First-principles data

When Na₂H₂OSe in Pm, no. 6 (at 4 gigapascals) is calculated with PBE+D3(BJ), the theoretical minimum direct energy gap is 2.824 eV.
We ran DFT-LDA on lonsdaleite (C) in P63/mmc (-2% biaxial strain in the (0001) plane) and found that its theoretical minimum direct energy gap is 4.846 eV. In experiments on unstrained C (Fd-3m), the smallest direct gap is 7.3 eV (ultraviolet reflectance with Kramers-Kronig analysis).
We ran GW (G0W0@PBEsol) on 1T-hafnium disulfide and found that its theoretical minimum direct energy gap is 2.663 eV.
We ran vdW-DF on Li₂BiAsF₁₂ in P1̄, no. 2 (-1% [001] uniaxial strain) and found that its theoretical minimum direct energy gap is 2.602 eV.
When In₂O₃ (indium oxide) in Pnma, no. 62 is calculated with HSE06@PBE, the theoretical minimum direct energy gap is 1.550 eV. In experiments on In2O3 (Ia-3), the band gap is 2.93 eV (single crystal, photoelectron spectroscopy).
When In₃P₂As in Pmm2, no. 25 (-1% isotropic strain within the (001) plane) is calculated with PBE0, the theoretical minimum direct energy gap is 1.670 eV.
We ran GW (G0W0@PBEsol) on gamma-copper(I) bromide (initial space group I4̄m2) and found that its theoretical minimum direct energy gap is 1.269 eV. In experiments on it, the band gap is 2.94 eV (cubic, 300 K, direct).
We ran HSE06 hybrid DFT on Ge₅Si₇ in P3m1, no. 156 (-1.5% isotropic strain within the (101̄0) plane) (remark: doubtful: the result may owe much to the strain of another method's geometry) and found that its theoretical minimum direct energy gap is 0.807 eV.